Simulation summary

ordered TiSi₀.₈₇₅Ge₀.₁₂₅ in P2/m, Si-site As (As_{Si}) (site 5 of 5), 1 in every 14 substituted by PBE (remark: doubtful: it includes the strain energy of another functional's geometry) => substitution energy 0.10 eV
GaBSb₂(11-20) in R3m, slab thickness = 6.0 Å by PBEsol => mean distance to the nearest neighbour 2.233 Å, distance between the film's outermost nuclei 4.707 Å, shortest distance between two atoms 1.732 Å
double perovskite Ca₂ZnWO₆ by vdW-DF-C09 (remark: doubtful) => electron effective mass 1.36 m_e
WMo in Cmmm, (100) surface, 6.3 Å film by PET-OMAD-S (machine-learned potential) => surface energy 3.90 J/m2
Mo₂S₂SeTe in P3m1, neutral vacancy on the Se sublattice (V_{Se}) (site 2 of 2), 36-atom supercell by r²SCAN+rVV10 => mean outward shift of the defect site's first shell of neighbours -0.021 Å, largest shift of a host atom 0.059 Å
ordered Mg₀.₅Zn₀.₅Se in P3m1, neutral interstitial H (Hᵢ), 36-atom host supercell, chemical potentials taken from the elemental phases by PBEsol => formation energy 1.87 eV
SnPb2S3 in Immm, (100) surface, 8.3 Å film by PW91 => ionization potential 4.56 eV
SnGeSi2O8 in Cmmm, neutral O vacancy (next to 1 O, 2 Si and 1 Sn), 24-atom cell, from the pure elements by PW91 => formation energy 3.62 eV
Ag₃AuS₂(0001) in R32, slab thickness = 11.0 Å by HSE06@PBE => calculated band gap 1.79 eV
β-cobalt metal(001), slab thickness = 14.0 Å by PBEsol => mean distance to the nearest neighbour 2.418 Å, distance between the film's outermost nuclei 11.99 Å, shortest distance between two atoms 2.399 Å
hexagonal diamond elemental silicon(0001), 9.5 Å slab, dangling bonds saturated with H by WC => electron affinity 3.80 eV
CdSnF₆ in R-3, neutral vacancy on the Sn sublattice (V_{Sn}), (0001)-oriented, in-plane biaxial strain of +1.2%, supercell size 32 atoms by HSE06@PBE => calculated gap between filled and empty levels 3.494 eV, largest spin moment on one atom 0.734 μB
L10 iron palladium(110) in P4/mmm, slab thickness = 9.4 Å by RPBE (remark: doubtful: it includes the strain energy of another functional's geometry) => surface energy 1.56 J/m2
ordered AlSe₀.₈₇₅S₀.₁₂₅ in P3m1, Se-site Te (Te_{Se}) (site 4 of 7), 1 in every 28 substituted by PBE+D3 (remark: doubtful: it includes the strain energy of another functional's geometry) => substitution energy 0.97 eV
ordered In₀.₅Ga₀.₅N(010) in Pmc2₁, slab thickness = 17.5 Å by PBE0@PBE => calculated band gap 2.09 eV [expt.: In0.5Ga0.5N (alloy, wurtzite, P63mc): band gap = 1.75 eV (film, 295 K, optical absorption)]
rutile chromium(IV) oxide(100), slab thickness = 4.4 Å by PBE => mean distance to the nearest neighbour 1.796 Å, distance between the film's outermost nuclei 3.923 Å, shortest distance between two atoms 1.790 Å
PdNiGe2 in Pmn21, (100) surface, 3.6 Å film by PW91 => work function 4.77 eV
copper gallium disulfide in R-3m, neutral vacancy on the Cu sublattice (V_{Cu}), 28-atom supercell by r²SCAN => mean outward shift of the defect site's first shell of neighbours 0.077 Å, largest shift of a host atom 0.080 Å
Ru₂Pt₂NiAl₅ in P4mm by PBE => lattice constant a 3.076 Å, lattice constant c 14.53 Å
CdZnSnO₄ in Pmma, neutral vacancy on the O sublattice (V_{O}) (3-fold site), 28-atom supercell by PBE => mean outward shift of the defect site's first shell of neighbours -0.094 Å, largest shift of a host atom 0.226 Å
W₃MoSTe₇ in Pm, two-dimensional (2D) nanosheet, 1L by SevenNet-0 (machine-learned potential) (remark: doubtful: it includes the strain energy of another functional's geometry) => formation energy -0.25 eV/atom
In3AsP2 in Cc by r²SCAN0 => calculated band gap 1.92 eV
B4 magnesium selenide by PET-OMat-S+D3(BJ) (machine-learned potential) => volume 25.9 Å³/atom
zinc blende gallium(III) antimonide(110), slab thickness = 4.3 Å by LAK (remark: doubtful: it includes the strain energy of another functional's geometry) => surface energy 0.43 J/m2
LaYGeI₂ in R3m, two-dimensional (2D) nanosheet, 1L by LDA (VWN) => calculated smallest direct gap 0.385 eV
CaCrO4 in I41/amd, (110) surface, 10.4 Å film by PBE (remark: doubtful) => mean distance to the nearest neighbour 1.776 Å, distance between the film's outermost nuclei 9.743 Å, shortest distance between two atoms 1.643 Å
rock salt hafnium mononitride(001) in Fm-3m, slab thickness = 13.5 Å by PBEsol => density of states within about 0.2 eV of the Fermi level 0.274 states/eV per atom
CdZn₂S₃(100) in I-4m2, slab thickness = 7.9 Å by GLLB-SC => calculated smallest direct gap 3.520 eV
Mo2SSeTe2 in P3m1, neutral S-on-Se antisite, 24-atom cell by rev-vdW-DF2 => mean outward shift of the defect site's first shell of neighbours -0.030 Å, largest shift of a host atom 0.031 Å
lithium zinc nitride(110) in F-43m, slab thickness = 8.6 Å by PBEsol => electron affinity 3.23 eV
Li2SiGeTa2O10 in C2 by SevenNet-l3i5 (machine-learned potential) => volume 12.7 Å³/atom
PdTa₂S₂Se₄ in Cm, two-dimensional (2D) nanosheet, 1L by PBEsol (remark: doubtful: it includes the strain energy of another functional's geometry) => formation energy -0.73 eV/atom